Simulation summary

| Compound | Space group | System | Functional | Remark | Result | experiment |
|---|---|---|---|---|---|---|
| RbK3ZnP2 | R3m | - | PET-MAD-S 1.6 (machine-learned potential) | - | volume 35.2 Å³ per atom | - |
| ScCo2 | P6_3/mmc | - | SevenNet-l3i5 (machine-learned potential) | - | energy of formation -0.39 eV per atom | ScCo2 (Fd-3m): formation enthalpy -97.49 kJ/mol (powder, direct synthesis calorimetry) |
| A15 tungsten | - | - | r2SCAN | - | volume 16.2 Å³ per atom | volume 16.42 Å³/atom (diffraction) |
| Ti2Rh | I4/mmm | (110) surface, 10.7 Å film | vdW-DF-cx | - | work function 3.76 eV | - |
| HfTiPd4O12 | C2/m | - | SevenNet-0 (machine-learned potential) | - | energy of formation -1.21 eV per atom | - |
| Zr2Fe3Ge | P6_3/mmc | Zr_Fe (q = 0) center, relative to the pure elements, supercell of 36 atoms | PBEsol | - | defect formation energy 1.61 eV | - |
| potassium hexafluoroiridate(V) | R-3m | (11-20) surface plane, 3.8 Å thick film | r2SCAN+rVV10 | - | electron affinity 6.54 eV | - |
| (11-20)-oriented ordered Ga0.5Al0.5As surface | P-3m1 | 9.4 Å thick film | SCAN+rVV10 | doubtful: the cell's symmetry or starting geometry may have kept it from a lower structure | work function 5.37 eV | - |